TmVO4 (I41/amd): calculated and measured properties

Volume
- expt.: 12.66 Å³/atom (diffraction)
- calculated, PBEsol: 12.67 Å³/atom
- calculated, MACE-MPA-0 (machine-learned potential): 13.44 Å³/atom
- calculated, PET-OMat-S (machine-learned potential): 13.31 Å³/atom
- calculated, r²SCAN+U: 12.79 Å³/atom
- calculated, PBE: 13.42 Å³/atom
- calculated, PBE+U: 13.32 Å³/atom
- calculated, r2SCAN: 12.78 Å³/atom

Highest zone-center phonon (calculated without LO-TO splitting)
- expt.: 894 cm⁻¹ (Raman)
- expt.: 898 cm⁻¹ (77 K, Raman scattering)
- calculated, r2SCAN: 927 cm⁻¹

Lattice constant c
- expt.: 6.223 Å (tetragonal)
- expt.: 6.263 Å (zircon)
- expt.: 6.2 Å (diffraction)
- calculated, PBEsol: 6.195 Å
- calculated, PBE+U: 6.303 Å
- calculated, PBE: 6.288 Å